Computed values

We ran HSE06 on ScZrNi4Ga2 (space group No. 187) and found that its computed E_gap is 0.00 eV. When Na2SiS3 (space group No. 36) (in the Ag2SiS3 lattice) is calculated with HSE06, the computed E_gap is 4.10 eV. We ran HSE03 on GeSn6C (space group No. 156) (+2.4% (0001) biaxial strain) and found that its computed E_gap is 0.00 eV. When InAl5N4As2 (space group No. 146) is calculated with GW (G₀W₀@r²SCAN), the computed E_gap is 1.87 eV. We ran HSE06+D3(BJ) on rock-salt cupric oxide and found that its computed E_gap is 0.00 eV. When LaZnInGa2 (space group No. 44) (in the LaAuInGa2 lattice) is calculated with HSE06, the computed E_gap is 0.00 eV. When CsRbCaBrI3 (space group No. 44) is calculated with HSE06, the computed E_gap is 4.80 eV. When K2Na2SnO4 (space group No. 12) is calculated with evGW0@r²SCAN, the computed E_gap is 2.94 eV. We ran HSE06 on InGa2AlSb4 (space group No. 38) and found that its computed E_gap is 0.72 eV. When BaPtSe6 (space group P-1) is calculated with evGW@r²SCAN, the computed E_gap is 2.23 eV. When BaVN3 (space group No. 63) (external pressure of 4 GPa) is calculated with BLYP, the computed E_gap is 0.00 eV. When rubidium hexafluoroantimonate (RbSbF6) (space group No. 225) (in the CsSbF6 lattice) is calculated with HSE06, the computed E_gap is 7.81 eV. Experiment gives unstrained NbAs (I41md) a band gap of 0 eV (a metal, no gap). We ran HSE06 on niobium arsenide (NbAs) (space group No. 109) (-2.4% (100) biaxial strain) and found that its computed E_gap is 0.00 eV. When Au3NbSeTe3 (space group No. 160) is calculated with r²SCAN+D3(BJ), the computed E_gap is 1.13 eV. We ran LDA on AlPS3Se (space group No. 1) (+1.6% (001) biaxial strain) and found that its computed E_gap is 1.93 eV. As measured, unstrained SiP (Cmc21) has a band gap of 1.71 eV. We ran HISS on silicon phosphide (SiP) (space group No. 107) (in the GeP lattice) and found that its computed E_gap is 0.00 eV.